Simulation summary

crystal  symmetry  case  experiment  theory  remark  cell volume per atom [Å³/atom]
Hf2ZrNbO8  P-4m2  -  -  PBE  -  11.2
Ga2NP  P-6m2  -  -  LDA  -  18.9
SnGeSi  P3m1  -3% uniaxial deformation along [11-20]  -  SCAN  -  25.3
MgYGaSnN4  Pm  -  -  PBEsol  -  14.2
B4 magnesium selenide  -  -  -  PBE+D3(BJ)  -  26.4
cubic strontium zirconium oxide  Pm-3m  -  SrZrO3 (Pnma): volume = 13.79 Å³/atom (diffraction)  PBE  -  14.5
Ba2SnTiO6  P4mm  initial space group P4mm  -  r2SCAN  -  13.6
SnPtS4  P3m1  -  -  PBE+D3(BJ)  -  20.5
Ti2TaNbW4  P2/m  +0.75% uniaxial deformation along [100]  -  PET-OMat-S (machine-learned potential)  -  16.7
TiZrCN  R3m  -  -  r2SCAN  -  11.2
LaAlRu  Imma  -  -  PBE  -  20.2
Sn3Ge5  P3m1  +2% uniaxial strain along [1-100]  -  GFN1-xTB (tight binding)  -  27.4
magnesium germanium nitride  P21/c  -2% equibiaxial strain in (010)  -  PBE  -  12.7
AlSn  P-6m2  -  -  r2SCAN  -  24.7
ordered Si0.5Ge0.5  P21  -  -  PBEsol  -  18.9
ZnLa2O4  I4/mmm  -  -  PBEsol  -  13.6
ordered Ga0.5Al0.5P  P3m1  at 2 GPa  -  MS2  -  20.2
Mn2CoNi  P4/mmm  -  -  MACE-MPA-0 (machine-learned potential)  -  12.3
ordered W0.75Mo0.25Te2  Pm  at 1 GPa  -  PBE+D3(BJ)  -  24.1
CdZnAl4O8  F-43m  -  -  PBEsol  -  10.0
cubic diamond (carbon)  -  +1.2% equibiaxial strain in (001)  unstrained C (Fd-3m): volume = 5.67 Å³/atom (293 K, diffraction)  vdW-DF-cx  -  5.8
selenium  Pmma  +3% equibiaxial strain in (001)  unstrained Se (P21/c): volume = 30.28 Å³/atom (diffraction)  PBE+D3(BJ)  doubtful: it relaxed to a cell whose proportions differ from the given one's by over 8%  22.4
ordered CdSe0.5Te0.5  P-4m2  +3% equibiaxial strain in (001)  -  optB88-vdW  -  33.5
LaNi2P2  I4/mmm  +1% uniaxial deformation along [110]  unstrained LaNi2P2 (I4/mmm): volume = 15.47 Å³/atom (diffraction)  SCAN  doubtful: it relaxed to a cell whose proportions differ from the given one's by over 8%  15.8